Simulation summary

## argyrodite Cu8SiS6
DFT-HSE06 results
calculated Eg: 1.99 eV
measured: Cu8SiS6 (phase matching PDF 00-039-1198, Pmn21): band gap = 1.84 eV (film, photoluminescence)

## Sr8Sb4OF2 (space group I4/mmm)
DFT-HSE06 results
calculated Eg: 0.65 eV